Crystal & Symmetry & System & Theory & Bulk modulus B [GPa] & measured \\
\hline
zinc-blende SiGe & - & - & MACE-MPA-0 (machine-learned potential) & 75 & - \\
wurtzite ZnO & P63mc & - & PET-OMat-S+D3(BJ) (machine-learned potential) & 136 & bulk modulus 139.4 GPa (adiabatic) \\
orthorhombic Sc$_2$CoNiZn$_2$ & No. 51 & 1:1 superlattice & MACE-MPA-0 (machine-learned potential) & 105 & - \\
trigonal ScTiCuAl$_3$ & No. 156 & 1:1 superlattice & MACE-MPA-0 (machine-learned potential) & 88 & - \\
rhombohedral Sc$_3$InSe$_6$ & No. 146 & - & PET-OMat-S (machine-learned potential) & 62 & - \\
orthorhombic TiMnV$_4$Mo$_2$ & No. 47 & 1:1 superlattice & PET-OMat-S (machine-learned potential) & 186 & - \\
orthorhombic Co$_4$Pt$_2$Cu$_3$Ni$_3$ & No. 25 & 1:1 superlattice & SevenNet-0 (machine-learned potential) & 190 & - \\
trigonal YBiIn$_2$O$_6$ & No. 164 & 1:1 superlattice & MACE-MPA-0 (machine-learned potential) & 137 & - \\
CsCl-type NiMn & - & - & PBEsol & 178 & - \\
tetragonal LaYC$_4$ & No. 123 & 1:1 superlattice & PET-OMat-S (machine-learned potential) & 99 & - \\
cubic perovskite YAlO$_3$ & - & - & SevenNet-l3i5 (machine-learned potential) & 199 & YAlO3 (Pnma): bulk modulus 192 GPa (isothermal equation of state from diffraction to 8.8 GPa) \\
trigonal BaCaHg$_2$Ge$_2$ & No. 164 & 1:1 superlattice & PET-MAD-S 1.6 (machine-learned potential) & 46 & - \\